{"compound": "RaCaDy₄O₈", "space_group": "Pmc2₁", "method": "r2SCAN", "electronic dielectric permittivity εel (r2SCAN meta-GGA)": 4.00}
{"compound": "protactinium diantimonide", "space_group": "P4/nmm", "method": "r2SCAN+rVV10", "plasma frequency anisotropy ωp,mid/ωp,max along the principal axes": 1, "solar absorptance of a flat surface [%]": 48, "daylight transmittance at a film thickness of 10 nm [%]": 19, "−Re(ε)/Im(ε) at a wavelength of 633 nm": 0.00, "optical reflectivity at a wavelength of 633 nm [%]": 52, "ΔR between polarizations at 633 nm [points]": 3}
{"compound": "KCdGeAs₂", "space_group": "P1̄", "method": "r2SCAN+rVV10", "average volume per atom [Å^3/atom]": 25.9, "lab value": "volume = 26.13 Å³/atom (173 K, diffraction)"}
{"compound": "Mg2CdO3", "space_group": "P-3m1", "method": "DD-RSH-CAM with spin-orbit coupling", "computed DD-RSH-CAM minimum direct gap minus fundamental gap [eV]": 0.19}
{"compound": "Zr₂Ge(001) surface", "space_group": "I4/mcm", "method": "PBEsol", "work function φ [eV]": 4.28}
{"compound": "SrPt3O6", "space_group": "Cmmm", "method": "HSE06", "computed minimum direct band gap [eV]": 0.98}
{"compound": "Cs2Se", "space_group": "Pnma", "system": "(210) surface", "method": "r2SCAN+rVV10", "surface energy γ [J m-2]": 0.31}
{"compound": "In2GeTe", "space_group": "I-42d", "method": "G₀W₀@r2SCAN", "Nv*K* (electrons, G_0W_0)": 0.8, "G0W0 electron effective mass along the lightest direction [m0]": 0.03, "G0W0 electron effective mass along the heaviest direction [m0]": 0.03, "assured Fermi surface complexity factor for electrons from G0W0": 0.8, "assured electron density-of-states effective mass (G0W0) [m0]": 0.03}
{"compound": "SmMoO₄Cl", "space_group": "C2/m", "method": "HSE06", "remark": "4f levels left out", "computed band gap Eg [eV]": 3.92}
{"compound": "Cu2Ga2SeS3", "space_group": "C2", "method": "HSE06", "E_form [eV per atom]": -0.70}
{"compound": "Mg₃TeSe₂", "space_group": "Immm", "method": "r2SCAN+rVV10", "modulus of rigidity [GPa]": 42, "Young's modulus E [GPa]": 102}
{"compound": "double perovskite Ca₂FeIrO₆(102̄) surface", "method": "r2SCAN", "surface energy γ [J m-2]": 1.41}
{"compound": "NiAs-type vanadium monophosphide", "space_group": "P6₃/mmc", "method": "r2SCAN, with independent particles", "k (film, λ = 193 nm)": 2.17, "refractive index n of the film at 193 nm": 1.83}
{"compound": "GeSiO₄", "space_group": "P3₁21", "system": "wavelength: 193, thickness: 2000, diameter: 80, bias: 5, gap: HSE06, bands: semilocal, hole mobility: 0.7, shift: -0.81", "method": "AMSET (on r2SCAN's bands)", "remark": "with an input set by hand", "electron mobility in the photodiode [cm² V⁻¹ s⁻¹]": 76.3}
{"compound": "LaMn₂Ge₂", "space_group": "I4/mmm", "method": "r2SCAN", "modulus of rigidity [GPa]": 56, "Young's modulus E [GPa]": 136}
{"compound": "Ho₆BeS₅", "space_group": "C2/m", "method": "isotropic Eliashberg theory in r2SCAN", "r2SCAN superconducting transition temperature from isotropic Eliashberg theory [K]": 0.0}